DFT results

crystal  symmetry  system  method  remark  result  expt.
GeAlSbSe  No. 156  -  TPSSh  -  theoretical smallest direct gap 1.287 eV  -
MnBeZn2O4  I-42m  -  GGA-PBEsol  -  bulk modulus K 155 GPa  -
Cu2VTe2S2  Cmm2  -  r2SCAN+D3(BJ)  -  E_f -0.42 eV atom⁻¹  -
magnesium molybdate  No. 15  -  r2SCAN+D3(BJ)-ATM  without LO-TO splitting  highest-frequency Γ mode without LO–TO splitting 887 cm⁻¹  -
Zr2VFe3  No. 166  P = 16 GPa  PBEsol+DMFT  -  theoretical E_gap 0.00 eV  -
ordered Sn0.5Ge0.5Se2  No. 12  -  r2SCAN+D3(BJ)  -  reciprocal of the direction-averaged inverse hole effective mass 0.412 mₑ  -
ZnRh2In  No. 225  lattice parameters set to FeRh2In values  GGA-PBEsol  -  theoretical E_gap 0.00 eV  -
BaSrAl3GaO8  No. 143  -  r2SCAN+D4  -  average electron effective mass 0.41 mₑ  -
Te2Se  P63mc  +1% uniaxial strain along [1-100]  HSE06+D3  -  theoretical E_gap 0.78 eV  -
SbTaO4  No. 36  -  r²SCAN  -  total (electronic + ionic) dielectric constant 28.7  -
Si2CGe  P3m1  +1.6% biaxial strain in the (0001) plane  HSE  -  theoretical E_gap 0.00 eV  -
Mg2Ga2Se5  No. 164  -  PBEsol+D3(BJ)  -  reciprocal of the direction-averaged inverse hole effective mass 0.456 mₑ  -
Ca2HgZnSe4  No. 160  -  HSE  -  theoretical E_gap 1.41 eV  -
Y4Ga2Al  No. 166  -  GGA-PBEsol  doubtful  phonon-limited in-plane resistivity ρab at 300 K 193.3 micro-ohm cm; 300 K lattice-scattering resistivity along c 155.4 micro-ohm cm; λ 0.837; electron mean free path λ (300 K) 1.738 nm  -
potassium azide  No. 166  +4.5% shear, axes [1-100] and [11-20]  r²SCAN  without LO-TO splitting  highest-frequency Γ mode without LO–TO splitting 2145 cm⁻¹  unstrained KN3 (I4/mcm): highest zone-centre phonon = 2002 cm⁻¹ (infrared)
tantala  No. 65  -  HSE  -  cell volume per atom 13.7 A^3/atom  Ta2O5 (Pmmm): volume = 12.73 Å³/atom (diffraction)
ZrTi2Ga4  I4/mmm  -  GGA-PBEsol  -  cell volume per atom 16.2 A^3/atom  -
Sc3Al2N5  R-3m  +3% biaxial strain in the (0001) plane, other dimensions held  r²SCAN  -  lowest zone-center optical phonon frequency (negative if imaginary) 111.8 cm⁻¹  -
LuRh3B2  No. 191  -  GGA-PBEsol  -  cell volume per atom 12.7 A^3/atom  -
Al3Ga5C2O8  No. 1  -  vdW-DF2  -  E_f -1.95 eV atom⁻¹  -
Ta2Nb2CN  No. 156  +2% isotropic strain within the (11-20) plane  GGA-PBEsol  -  density of states within about 0.2 eV of the Fermi energy 0.386 states/eV per atom; strain energy per atom 16.59 meV per atom; half-trace of the in-plane stress tensor (compression negative) 9.610 GPa  -
BaMg2Sb2O8  R-3  -  r²SCAN  -  calculated density 4.992 g/cm³; mean nearest-neighbor separation 1.993 Å; a-axis length 5.193 Å; c-axis length 23.82 Å; ⟨d⟩ from the Sb site to its 4 NNs 1.881 Å  -
Sc4HfAg  No. 123  -  GGA-PBEsol  without LO-TO splitting  highest-frequency Γ mode without LO–TO splitting 192 cm⁻¹  -
Ba2TaO4  No. 139  P = 2 GPa  GGA-PBEsol  -  cell volume per atom 15.4 A^3/atom  -